First-principles data

| Crystal | Symmetry | Case | Theory | Result | measured |
|---|---|---|---|---|---|
| double perovskite LiLa2SbO6 | - | - | DFT (r2SCAN) | shear modulus G 58 GPa; E 145 GPa | - |
| Pb2Se3 | R-3m | - | r2SCAN+rVV10 | magnetization M 0.00 μB/atom | - |
| Ca4TiN4 | P-1 | - | hybrid DFT (HSE06) | theoretical minimum direct band gap 2.62 eV | - |
| RbNaIn2O4 | R-3m | - | DFT (r2SCAN) | K0 102 GPa | - |
| ZnAl2SiN4(010) | Pc | - | DFT (r2SCAN) | specific surface energy 1.91 J/m² | - |
| CaPbS2 | P4/mmm | neutral vacant Pb site (Va_Pb), Pb-rich limit | r2SCAN+rVV10 | E_f 1.60 eV | - |
| Na2Zn2Al7P9 | Imm2 | - | LAK | magnetization M 0.00 μB/atom | - |
| CdZnSn2N4 | Pmn2_1 | - | DFT (r2SCAN) | volume 14.5 Å3/atom | - |
| SiO2 (silica) | C2 | - | DFT (r2SCAN) | volume 15.4 Å3/atom | SiO2 (P3121): volume 12.62 Å³/atom (diffraction) |
| Sr2InN | Cmcm | - | DFT (r2SCAN) | ρ_calc 4.83 g/cm³; decomposition energy (negative if stable) 18 meV/atom; cohesive energy (E_coh) 3.34 eV atom⁻¹; DOS(EF) 0.36 per eV per atom | - |
| HfZr3Sn4O12 | Pc | - | DFT (r2SCAN) | ρ_calc 6.53 g/cm³; cohesive energy (E_coh) 6.31 eV atom⁻¹ | - |
| WReAl2B2 | Amm2 | - | DFT (r2SCAN) | formation enthalpy -0.25 eV atom⁻¹ | - |
| sulvanite-type copper tantalum selenide | - | As atom occupying a Se lattice site (As_Se) | r2SCAN+rVV10, against HSE06's band edges | donor ionization energy 2.19 eV | - |
| monoclinic lanthanum vanadate | - | Si atom occupying a vanadium lattice site (Si_V) | r2SCAN, against HSE06's band edges | acceptor level above the VBM 1.51 eV; depth ΔE of the deepest defect level from the closer of Ec and Ev 1.51 eV | - |
| Li3LaSb2 | P-3m1 | - | DFT (r2SCAN) | formation enthalpy -1.03 eV atom⁻¹ | - |
| ScAl4N5 | R3m | neutral N vacancy, N-rich | DFT (r2SCAN) | E_f 4.31 eV | - |
| LiSr2Mg2GaN4 | C2/m | - | a fit to the RPA's screening (on r2SCAN's bands) | inverse screening length 1.32 Å⁻¹ | - |
| rhombohedral vanadium(III) oxide(10-14) | - | - | r2SCAN+rVV10 | electron work function 4.38 eV | V2O3 (R-3c): work function 4.9 eV (photoemission spectroscopy) |
| Mg24Pt15Zn10 | R3m | - | DFT (r2SCAN) | formation enthalpy -0.65 eV atom⁻¹ | - |
| Na2WO4 (sodium tungstate) | Fd-3m | - | G0W0 from r2SCAN | lowest direct r2SCAN+G0W0 bandgap 7.87 eV; difference between the direct and fundamental band gaps (G0W0 from r2SCAN) 0.00 eV | - |
| Ag2CdSiTeSe3(001) | Cm | - | DFT (r2SCAN) | specific surface energy 0.24 J/m² | - |
| Ta3Se | P4/ncc | - | r2SCAN+rVV10 | interlayer sliding barrier 0.56 meV/Å²; barrier height for layer gliding (at the higher-barrier gap where there are two) 0.56 meV/Å² | - |
| Na3As | P63/mmc | (10-10) surface | r2SCAN+rVV10 | ionization potential 2.78 eV | - |
| HfPd5Tl2 | I4/mmm | - | DFT (r2SCAN) | theoretical E_gap 0.00 eV | - |
| (CH4)12(CSe2) | C2 | - | r2SCAN+rVV10 | volume 9.9 Å3/atom | - |
| LiBeSb | P6_3mc | - | DFT (r2SCAN) | magnetization M 0.00 μB/atom | - |
| CuAl2SnSiAs5 | P1 | - | hybrid DFT (HSE06) | theoretical E_gap 1.45 eV | - |
| Ga3Mo6N4(0001) | P-6m2 | - | the study of adsorption in HSE06+D4 (starting from r2SCAN's structures) | ΔE_ads(CO) at the HSE06-D4 level -0.78 eV | - |
| PrPdGa2 | Cmcm | - | DFT (r2SCAN) | volume 19.7 Å3/atom | - |
| Mg2Mo3O8 | P63mc | - | DFT (r2SCAN) | magnetization M 0.00 μB/atom | - |
| ZnB2O4 | I-4 | - | hybrid DFT (HSE06) | volume 8.3 Å3/atom | - |
| Si34B2C35O | Pmm2 | - | DFT (r2SCAN) | volume 10.2 Å3/atom | - |